{"compound": "r-BN", "space_group": "R3m", "measured": "BN (F-43m): volume 5.91 Å³/atom (diffraction)", "method": "r2SCAN+rVV10", "average volume per atom [Å^3/atom]": 8.8}
{"compound": "monoclinic KTlO", "space_group": "C2/m", "measured": "volume 23.41 Å³/atom (diffraction)", "method": "vdW-DF2", "average volume per atom [Å^3/atom]": 26.1}
{"compound": "Pb3ZrHf2O9", "space_group": "Amm2", "method": "DFT (PBEsol)", "average volume per atom [Å^3/atom]": 14.2}
{"compound": "AlSb", "space_group": "I-4m2", "measured": "AlSb (F-43m): volume 28.86 Å³/atom (diffraction)", "method": "PET-OMAD-S (machine-learned potential)", "average volume per atom [Å^3/atom]": 22.6}
{"compound": "orthorhombic GeSc₂SeTe₂S", "space_group": "Imm2", "method": "DFT (PBEsol)", "average volume per atom [Å^3/atom]": 24.9}
{"compound": "GaAlP2", "space_group": "P3m1", "method": "GFN1-xTB (tight binding)", "average volume per atom [Å^3/atom]": 21.9}
{"compound": "cubic Mn₃ZnS₄", "space_group": "Pm3̄m", "method": "PET-OMat-S (machine-learned potential)", "average volume per atom [Å^3/atom]": 16.8}
{"compound": "monoclinic ZrSnS₂Se₂", "space_group": "Pm", "method": "PBE+D3(BJ)", "average volume per atom [Å^3/atom]": 23.7}
{"compound": "tetragonal SnGeO₄", "space_group": "I4₁/a", "method": "CHGNet 0.3.0 (machine-learned potential)", "average volume per atom [Å^3/atom]": 10.8}
{"compound": "tetragonal LaIrNiAs₂", "space_group": "P4/nmm", "method": "DFT (PBE)", "average volume per atom [Å^3/atom]": 18.4}
{"compound": "hexagonal ZrSiC₂", "space_group": "P6₃mc", "method": "PET-OMAD-S (machine-learned potential)", "average volume per atom [Å^3/atom]": 13.2}
{"compound": "tetragonal PbF₄", "space_group": "I4/mmm", "measured": "volume 14.48 Å³/atom (diffraction)", "method": "PBE+D3(BJ)", "average volume per atom [Å^3/atom]": 15.6}